PET-OMAD-S (machine-learned potential) gives cinnabar-type HgSe (P3221) (remark: without LO-TO splitting) a highest phonon wavenumber at q = 0 (without LO–TO splitting) of 214 1/cm. As measured, HgSe (F-43m) has a highest zone-centre phonon of 133 cm⁻¹ (90 K, Raman scattering). r²SCAN predicts that hexagonal delafossite ScCuO<sub>2</sub> (remark: doubtful: two programs disagree under PBEsol) has a Tr(κ<sub>L</sub>)/3 at room temperature of 25.37 W m-1 K-1, a lattice thermal conductivity κ<sub>⊥</sub> (normal to c) at room temperature of 22.39 W m-1 K-1, a lattice contribution to the c-axis thermal conductivity at room temperature of 31.33 W m-1 K-1 and a directionally averaged lattice thermal conductivity at room temperature without isotope scattering of 26.09 W m-1 K-1. LAK predicts that MgBeSn<sub>2</sub>P<sub>2</sub>As<sub>2</sub> (P1) has a ΔH<sub>f</sub> of -0.30 eV per atom. HSE06 gives HfNb<sub>2</sub>Rh<sub>6</sub>Zn<sub>3</sub> (Immm) a ΔH<sub>f</sub> of -0.80 eV per atom. PBEsol gives NaYSeTe (R3m) a G<sub>VRH</sub> of 22.82 GPa, an E<sub>VRH</sub> of 56.84 GPa, an elastic stiffness coefficient c<sub>11</sub> of 79.29 GPa, an elastic stiffness coefficient c<sub>12</sub> of 21.71 GPa and an elastic stiffness coefficient c<sub>13</sub> of 21.92 GPa. PBEsol predicts that Sc<sub>2</sub>AlN<sub>3</sub> (C2/m) (+1.5% shear strain between [010] and [100]) has a softest optical mode frequency at q = 0 (negative if unstable) of 152.0 1/cm. BEEF-vdW predicts that BaAlNiGe2 (F222) has a density of states N(E) averaged over approximately E<sub>F</sub> ± 0.4 eV of 0.420 states/eV per atom and an excess enthalpy over a mechanical mixture of I4/mmm BaAl<sub>2</sub>Ge<sub>2</sub> and I4/mmm BaNi<sub>2</sub>Ge<sub>2</sub> of 24.54 meV per atom. PBEsol gives Ti<sub>4</sub>CoAg (P4/mmm) a calculated energy gap of 0.00 eV. MACE-MPA-0 (machine-learned potential) gives HfNiCuAl (F-43m) a B<sub>0</sub> of 151 GPa. HSE06 predicts that InAl<sub>3</sub>Sb<sub>4</sub> (Cm) has a ΔH<sub>f</sub> of -0.27 eV per atom. DD-r²SCANH predicts that Si<sub>2</sub>N<sub>2</sub>O (Cmc2<sub>1</sub>) (+0.8% biaxial strain in the (100) plane) has a calculated energy gap of 8.05 eV. HSE06 predicts that NaAlS<sub>2</sub> (R-3m) (remark: doubtful: the cell is unstable against strain in DFT) has an elastic stiffness coefficient c<sub>11</sub> of 105.4 GPa, an elastic stiffness coefficient c<sub>12</sub> of 30.92 GPa, an elastic stiffness coefficient c<sub>13</sub> of 15.80 GPa, an elastic stiffness coefficient c<sub>33</sub> of 186.7 GPa and an elastic stiffness coefficient c<sub>44</sub> of -23.89 GPa. SevenNet-l3i5 (machine-learned potential) gives YZr<sub>2</sub>Al (P4/mmm) a volume of 23.0 Å³/atom. HSE06 predicts that MoRu2Ag (P4/mmm) has a calculated energy gap of 0.00 eV. r²SCAN gives Ti<sub>2</sub>Ga<sub>3</sub>N<sub>5</sub> (Imm2) a volume of 11.7 Å³/atom. SOGGA predicts that TiCu (Cmmm) has a calculated energy gap of 0.00 eV. HSE06 gives Ag<sub>3</sub>ZnIn<sub>2</sub> (P4/mmm) a density of states N(E) averaged over approximately E<sub>F</sub> ± 0.2 eV of 0.274 states/eV per atom. TM gives α-Ti (P6<sub>3</sub>/mmc) (-2.4% biaxial strain in the (10-10) plane) a volume of 16.7 Å³/atom. In experiments on unstrained Ti (P63/mmc), the volume is 17.66 Å³/atom (diffraction). HSE06 predicts that Ga<sub>2</sub>AlNP<sub>2</sub> (Imm2) (-3% biaxial strain in the (001) plane, other dimensions held) has a calculated lowest direct bandgap of 1.052 eV. optB88-vdW predicts that Zn<sub>4</sub>O<sub>3</sub>S (I-42m) has a volume of 14.0 Å³/atom. PBEsol predicts that TaW<sub>2</sub>Nb<sub>2</sub> (I4/mmm) has an elastic stiffness coefficient c<sub>33</sub> of 361.7 GPa, an elastic stiffness coefficient c<sub>44</sub> of 52.03 GPa, a direction-averaged Drude plasma frequency of 7.346 eV, an unscreened plasma energy in the basal plane of 7.644 eV, a ħω_p,c of 6.711 eV and a direction-averaged resistivity scaling figure of merit (ρ<sub>0λ</sub>) of 6.492 10⁻¹⁶ Ω m². r²SCAN+D3(BJ) predicts that Lu<sub>2</sub>Sc<sub>2</sub>InN<sub>5</sub> (R3m) has an electron effective mass of 0.35 m_e. MACE-MPA-0 (machine-learned potential) predicts that MgPd5As (P4/mmm) (remark: without LO-TO splitting) has a highest phonon wavenumber at q = 0 (without LO–TO splitting) of 222 1/cm. HISS gives SiGe<sub>4</sub>C (P3m1) (+2.25% uniaxial strain along [1-100]) a softest optical mode frequency at q = 0 (negative if unstable) of 73.81 1/cm. HSE06 gives Sr<sub>2</sub>P<sub>2</sub>O<sub>7</sub> (C2/m) a calculated energy gap of 6.74 eV. HSE06 predicts that MnAgGa (P6<sub>3</sub>/mmc) has a density of states N(E) averaged over approximately E<sub>F</sub> ± 0.2 eV of 0.276 states/eV per atom, a near-E<sub>F</sub> spin polarization of -16.34 % and a largest single-site spin moment (m<sub>max</sub>) of 4.473 μ_B. PBEsol gives Rb<sub>2</sub>HOBr (P2<sub>1</sub>/m) (+0.5% uniaxial strain along [001]) a volume of 25.6 Å³/atom. HSE06 predicts that InGa<sub>3</sub>O<sub>6</sub> (R-3) has a calculated lowest direct bandgap of 4.140 eV. As measured, In0.5Ga1.5O3 (alloy, monoclinic beta-Ga2O3 type (dominant), C2/m) has a band gap of 4.55 eV (film). r²SCAN predicts that CoGe (Pnma) has a density of states N(E) averaged over approximately E<sub>F</sub> ± 0.2 eV of 0.762 states/eV per atom. r²SCAN predicts that Mg<sub>2</sub>Pb<sub>2</sub>SnS<sub>5</sub> (R3m) has a volume of 22.6 Å³/atom. PET-OMAD-S (machine-learned potential) predicts that Bf-TiB has a B<sub>0</sub> of 186 GPa. PET-OMat-S (machine-learned potential) predicts that beta-GaN (at 8 GPa) has a volume of 11.3 Å³/atom. When GaN (P63mc) at ambient pressure is measured, the volume is 11.52 Å³/atom (diffraction).